Crystal  Space group  Case  Method  Remark  Result  experimental value
CoMnAs  F-43m  -  r2SCANh  -  calculated band gap 0.0 eV  -
Mo12CoMg11O48  C2  -  r2SCAN+U  the magnetic order is undecided  magnetic moment 0.0 μB per atom  -
ZnCdGe2P4  I-4  -  HSE06  -  magnetic moment 0.0 μB per atom  -
VSe5  C2  -  r2SCAN+rVV10  -  calculated band gap 1.0 eV  -
GaAg3I4  P2  -  r2SCAN+rVV10  -  magnetic moment 0.0 μB per atom  -
GaBeAsTe  R3m  non-spin-polarized  HSE06  -  formation energy -0.3 eV atom⁻¹  -
Ir3NiCoLa  P-6m2  -  r2SCAN  -  bulk elastic modulus 199 GPa  -
germanium disulfide (GeS2)  Fd-3m  -  r2SCAN  -  average volume per atom 20 A^3/atom  GeS2 (I-42d): volume 22.88 Å³/atom (diffraction)
Cs2MoO5  P1  -  r2SCAN  -  density ρ 4.31 g cm⁻³; formation energy with respect to competing phases 115 meV per atom; cohesive energy (E_coh) 4.53 eV atom⁻¹  -
BOF  Pnma  -  diffusion Monte Carlo on cohesion (with LDA's fixed nodes)  -  E_coh (DMC) 6.04 eV atom⁻¹  -
Sn8Ir6Fe4Ta7Ti  R3m  -  r2SCAN+DMFT at 600 K with a fixed double counting, paramagnetic  -  DMFT-calculated electronic gap of the paramagnet 0.0 eV; maximum root-mean-square z component of the instantaneous local moment in DMFT 1.89 μ_B; largest long-lived local moment of the paramagnet along a single axis from dynamical mean-field theory 1.14 μ_B  -
PdHf5Ca  P2/m  -  r2SCAN  -  formation energy -0.1 eV atom⁻¹  -